| Formula | Space group | Case | Functional | Remark | Result | experiment |
|---|---|---|---|---|---|---|
| Ca2TlIO6 | R3 | - | HSE | without LO-TO splitting | top zone-centre optical mode 716 cm^-1 | - |
| Hf5SnSe12 | F222, No. 22 | - | SG4 | - | volume 25 A^3/atom | - |
| Li2AgAsS4 | I-42m | +1.5% biaxial strain in the (100) plane | GGA-PBEsol | - | E_strain 1.045 meV/atom; average in-plane normal stress (+ tensile, − compressive) 0.554 GPa | - |
| L12 MnPt3 | - | (110) biaxial strain, ε∥ = +1.6%, ε⊥ = 0 | PBEsol+DMFT | - | largest long-lived d-shell local moment in the paramagnetic state 4.022 μ_B; largest instantaneous d-shell moment m_inst 4.120 μ_B | - |
| KCuCl2 | I-42d, No. 122 | +0.75% equibiaxial strain in (001) | r²SCAN | - | E_strain 0.463 meV/atom; average in-plane normal stress (+ tensile, − compressive) 0.412 GPa | - |
| La2YLuO6 | P-6m2, No. 187 | - | r2SCAN+D3(BJ) | - | average electron effective mass 0.54 m0 | - |
| AlNiCu4 | P4/mmm, No. 123 | - | DFT-LDA | doubtful: it relaxed to a cell whose proportions differ from the given one's by over 8% | ΔEf -0.1 eV/atom | - |
| CuC4N2H4Cl2 | C2/m, No. 12 | at a pressure of 1.5 GPa | PBEsol+SOC | - | magnetic moment 0.1 μB/atom | - |
| high-temperature Ru2Ge3 | - | - | PET-MAD-S 1.6 (machine-learned potential) | - | softest optical mode frequency at q = 0 (negative if unstable) 21.54 cm^-1 | - |
| TaPd2 | Immm | -2.25% biaxial strain in the (100) plane | vdW-DF-cx | - | D(E) averaged from about 0.2 eV below to about 0.2 eV above EF 0.573 states/eV per atom; Fermi velocity averaged over the Fermi surface 4.909 10⁵ m/s; E_strain 16.35 meV/atom; average in-plane normal stress (+ tensile, − compressive) -7.058 GPa | - |
| Ti2CuB2 | P4/mbm, No. 127 | - | GGA-PBEsol | - | softest optical mode frequency at q = 0 (negative if unstable) 158.0 cm^-1; basal-plane resistivity due to electron-phonon scattering at 300 K 33.76 μΩ-cm; e-ph resistivity at 300 K (I ∥ c) 72.09 μΩ-cm; electron-phonon mass enhancement parameter λ 0.505; conduction-electron mean free path at 300 K 3.816 nm | - |
| FeIr3 | P4/mmm, No. 123 | +0.75% equibiaxial strain in (001) | vdW-DF-C09 | - | calculated electronic band gap 0.0 eV | - |
| BaCa | P-3m1, No. 164 | - | GGA-PBEsol | - | volume 48 A^3/atom | - |
| In6P5Sb | P3m1, No. 156 | - | PET-OMat-S (machine-learned potential) | - | c44 23.43 GPa; Hill-averaged Poisson ratio 0.284; empirically estimated Vickers hardness 3.966 GPa; longitudinal wave velocity of the polycrystalline aggregate 4.271 km/s; transverse sound velocity vt of the polycrystalline aggregate 2.345 km/s; Debye temperature from elastic wave velocities 256.4 K | - |
| ZnSb2S | R3m, No. 160 | - | rVV10 | doubtful: it relaxed to a cell whose proportions differ from the given one's by over 8% | maximum phonon frequency at Γ (simulation cell) 302.9 cm^-1 | - |
| Pb4Cu2SeTe5 | P3m1 | - | GGA-PBEsol | - | ΔEf -0.2 eV/atom | - |
| aluminum nitride | F-43m, No. 216 | +2% equibiaxial strain in (001) | HSE03 | - | calculated electronic band gap 4.1 eV | unstrained AlN (zincblende, F-43m): band gap = 5.34 eV |
| TiTaMoRu | P4mm, No. 99 | - | PBEsol+SOC | doubtful: it includes the strain energy of another functional's geometry | ΔEf -0.4 eV/atom | - |
| ScPdAuZn | F-43m, No. 216 | - | WC | - | volume 16 A^3/atom | - |
| Ni6GeSi2 | P-6, No. 174 | - | r²SCAN | - | bulk resistivity at room temperature 17 μΩ-cm | - |
| zirconium titanate | C2, No. 5 | -3% equibiaxial strain in (001) | DD-PBE0 | - | calculated direct gap Eg,dir 4.510 eV | unstrained ZrTiO4 (alloy, Pbcn): band gap = 3.65 eV (diffuse reflectance at room temperature) |
| W4C3 | Cmmm, No. 65 | fixed V4C3 cell | HSE | - | D(E) averaged from about 0.2 eV below to about 0.2 eV above EF 0.259 states/eV per atom | - |
| In2Ga3AsP4 | R3m | - | PET-OMat-S+D3(BJ) (machine-learned potential) | - | softest optical mode frequency at q = 0 (negative if unstable) 35.61 cm^-1; orientation-averaged phonon thermal conductivity at 300 K 13.48 W m⁻¹ K⁻¹; in-plane (⊥ c) lattice thermal conductivity at 300 K 15.88 W m⁻¹ K⁻¹; average κL at 300 K (isotopically pure) 13.73 W m⁻¹ K⁻¹ | - |
| monoclinic zirconium molybdate | C2/c, No. 15 | -2.25% strain along [001], no Poisson relaxation | r2SCAN+rVV10 | - | E_strain 4.248 meV/atom; σ (uniaxial, tension positive) -4.802 GPa | - |
| pyrite-type zinc peroxide | - | +3% equibiaxial strain in (001) | LDA+U | without LO-TO splitting | top zone-centre optical mode 896 cm^-1 | - |
| Cd4S2SeTe | P3m1, No. 156 | - | GGA-PBEsol | - | softest optical mode frequency at q = 0 (negative if unstable) 24.07 cm^-1; orientation-averaged phonon thermal conductivity at 300 K 3.781 W m⁻¹ K⁻¹; in-plane (⊥ c) lattice thermal conductivity at 300 K 4.100 W m⁻¹ K⁻¹; lattice thermal conductivity parallel to c (300 K) 3.145 W m⁻¹ K⁻¹; average κL at 300 K (isotopically pure) 3.846 W m⁻¹ K⁻¹ | - |
| Al5PAs2Sb2 | Imm2, No. 44 | - | HSE | - | softest optical mode frequency at q = 0 (negative if unstable) 59.84 cm^-1 | - |
| Au4Ag2ZnCd | I4/mmm, No. 139 | - | HSE | - | B0 112 GPa | - |
| W3Rh5 | Amm2, No. 38 | - | GGA-PBEsol | - | volume 14 A^3/atom | - |
| NbNi8 | I4/mmm, No. 139 | - | GGA-PBEsol | - | B0 231 GPa | - |
| Ga5P4Sb | R3m, No. 160 | - | HISS | - | calculated direct gap Eg,dir 0.876 eV | - |
| InAlBi2 | Pmmn, No. 59 | fixed InAlSb2 cell | r²SCAN | - | calculated electronic band gap 0.0 eV | - |